| Crystal | Symmetry | Case | Functional | Volume [Å³/atom] | experiment |
|---|---|---|---|---|---|
| rock-salt CdSe | - | - | MACE-MPA-0 (machine-learned potential) | 23.7 | CdSe (P63mc): volume 28.05 Å³/atom (diffraction) |
| ordered Mg₀.₅Hg₀.₅S | P4̄m2 | -1% isotropic strain within the (001) plane | PET-OMat-S (machine-learned potential) | 24.8 | - |
| cubic Laves phase ZrW₂ | - | +1% isotropic strain within the (110) plane | DFT (r2SCAN) | 18.7 | unstrained ZrW2 (Fd-3m): volume 18.40 Å³/atom (diffraction) |
| CsCl-type LiAg | - | - | PBE+D3 | 14.9 | volume 15.90 Å³/atom (diffraction) |